Computed values

At the r2SCAN level, V3BO [Cmcm, no. 63] shows a largest atomic moment of 1.52 μB, a magnetisation of 0.00 T, a size of the spin polarisation at Fermi level of 0.00 % and a lead of parallel spins over the best other order of -122 meV per magnetic atom. At the PBEsol level, V6Ti5Sc3NaN15 [C2, no. 5] (remark: the magnetic order is undecided) shows a largest atomic moment of 0.34 μB, a magnetisation of 0.00 T, a size of the spin polarisation at Fermi level of 0.00 % and a lead of parallel spins over the best other order of -1 meV per magnetic atom. At the r2SCAN level, Mn2SiC [R-3m, no. 166] shows a largest atomic moment of 1.82 μB, a magnetisation of 0.00 T and a lead of parallel spins over the best other order of -161 meV per magnetic atom. At the r2SCAN level, PdCoCrSrP3 [Pc, no. 7] shows a largest atomic moment of 2.42 μB, a magnetisation of 0.00 T and a size of the spin polarisation at Fermi level of 0.00 %. According to r²SCAN+U, Ni3MoO6 [R-3] has a largest atomic moment of 1.67 μB, a magnetisation of 0.00 T and a lead of parallel spins over the best other order of -6 meV per magnetic atom. According to r²SCAN+U, FeO [P42/mmc, no. 131] has a largest atomic moment of 3.40 μB, a magnetisation of 0.00 T and a lead of parallel spins over the best other order of -74.9 meV per magnetic atom. Experimentally, FeO (Fm-3m) has an ordered moment of 4.03 μB (for Fe, for the composition Fe₀.₉₉O, at 8 K, by neutron diffraction, on a powder). At the r2SCAN level, In3GdO6 [P212121, no. 19] (remark: the magnetic order is undecided) shows a largest atomic moment of 6.87 μB, a magnetisation of 0.00 T and a lead of parallel spins over the best other order of 0.0 meV per magnetic atom. At the r²SCAN+U level, TiSrO2 [C2/m, no. 12] shows a largest atomic moment of 1.65 μB, a magnetisation of 0.02 T, a size of the spin polarisation at Fermi level of 17 % and a lead of parallel spins over the best other order of -111 meV per magnetic atom. According to r2SCAN, La5YGe4 [C2/m] (remark: the magnetic order is undecided) has a largest atomic moment of 0.11 μB, a magnetisation of 0.00 T, a size of the spin polarisation at Fermi level of 0.00 % and a lead of parallel spins over the best other order of 0.0 meV per magnetic atom. At the r2SCAN level, NbOF [P4/mmm] (remark: the magnetic order is undecided) shows a largest atomic moment of 0.55 μB, a magnetisation of 0.12 T, a size of the spin polarisation at Fermi level of 57 % and a lead of parallel spins over the best other order of 0.0 meV per magnetic atom. At the r²SCAN+U level, TaMnBaO5 [C2/m, no. 12] (remark: the magnetic order is undecided) shows a largest atomic moment of 4.23 μB, a magnetisation of 0.23 T and a lead of parallel spins over the best other order of -4 meV per magnetic atom. At the r2SCAN level, Sc2CoSrS6 [Cm, no. 8] (remark: the magnetic order is undecided) shows a largest atomic moment of 1.15 μB, a magnetisation of 0.03 T, a size of the spin polarisation at Fermi level of 100 % and a lead of parallel spins over the best other order of 0.0 meV per magnetic atom. At the r2SCAN level, Cr3Fe5Ni3MgO16 [Cm, no. 8] shows a largest atomic moment of 3.76 μB, a magnetisation of 0.00 T and a lead of parallel spins over the best other order of -226 meV per magnetic atom. At the r2SCAN level, Co2Pt8Be7Ga3 [Pmmm] (remark: the magnetic order is undecided) shows a largest atomic moment of 0.18 μB, a magnetisation of 0.00 T, a size of the spin polarisation at Fermi level of 0.00 % and a lead of parallel spins over the best other order of -1 meV per magnetic atom. At the r2SCAN level, WCoN2 [P63/mmc, no. 194] shows a largest atomic moment of 2.27 μB, a magnetisation of 0.00 T, a size of the spin polarisation at Fermi level of 0.00 % and a lead of parallel spins over the best other order of -71.1 meV per magnetic atom. At the r2SCAN level, Nb12WMn3 [Fm-3] shows a largest atomic moment of 3.54 μB, a magnetisation of 0.27 T, a size of the spin polarisation at Fermi level of 6 % and a lead of parallel spins over the best other order of 15 meV per magnetic atom.